First-principles data

Formula	Space group	Case	Theory	Remark	Volume [A^3/atom]	expt.
CrMn2Ni	P4/mmm	+0.75% uniaxial strain along [100]	optPBE-vdW	doubtful	12.1	-
SrCaTi2O6	Pmc21	-	r2SCAN meta-GGA	-	11.6	-
HfSn₄S₆Se₄	P3m1	-	r²SCAN+D3(BJ)	-	24.1	-
ScHfMo₄ intermetallic	F4̄3m	at 2.5 GPa	optB88-vdW	-	17.9	-
Ti2VSi2Ge	Cmmm	-	DFT (PBEsol)	-	14.0	-
Ba₂CaZn₃O₃S₃	R3	-3% biaxial strain in the (0001) plane	r2SCAN meta-GGA	-	19.2	-
barium tantalum oxide Ba₂TaO₄	I4/mmm	at 6 GPa	BLYP	-	16.1	-
zirconium tantalum silicide Zr₅TaSi₄	P4/m	-	PET-OMAD-S (machine-learned potential)	-	17.7	-
barium calcium tin sulfide Ba₂CaSnS₄	P2/m	-	r2SCAN meta-GGA	-	28.4	-
yttrium niobate	P2/c	-2.4% uniaxial strain along [100]	CHGNet 0.3.0 (machine-learned potential)	-	12.6	unstrained YNbO4 (C2/c): volume 12.36 Å³/atom (diffraction)
VMo intermetallic	Pm3̄m	1 + 1 superlattice	r2SCAN meta-GGA	-	14.3	-
ordered SiTe₁.₅S₀.₅	C2	-	DFT-LDA	-	28.5	-
Ni₂Cl₅F₃	Cm	-	DFT (PBEsol)	not the ground state	21.1	-
IrAl₂ intermetallic	Fm3̄m	-	r2SCAN meta-GGA	-	16.7	-
ordered Ge₀.₅Si₀.₅O₂	Cmmm	-	DFT (PBEsol)	-	8.6	-
AgCuGa2Te3S	Cm	-	r²SCAN+SOC	-	26.5	-
ordered Zr₀.₅Ti₀.₅As	P3̄m1	-	DFT-LDA	-	18.0	-
MoCu₂Al intermetallic	P2/m	-	r2SCAN meta-GGA	-	13.6	-
B₂NP	P3m1	+2% biaxial strain in the (10-10) plane	PET-OMAD-S (machine-learned potential)	-	8.9	-
Pb5HgTe6	C2/m	-	GFN1-xTB (tight binding)	-	29.7	-
gallium(II) sulfide	R3m	-	r²SCAN+D3(BJ)	-	21.4	GaS (P63/mmc): volume 21.57 Å³/atom (diffraction)
InGa2AlP4	Amm2	-	HSE06 hybrid DFT	-	21.7	-
LuSc₃S₃O₄	Amm2	-	MACE-MPA-0+D3(BJ) (machine-learned potential)	-	14.3	-
AgAsSe	P-3m1	-	HSE06 hybrid DFT	-	26.0	-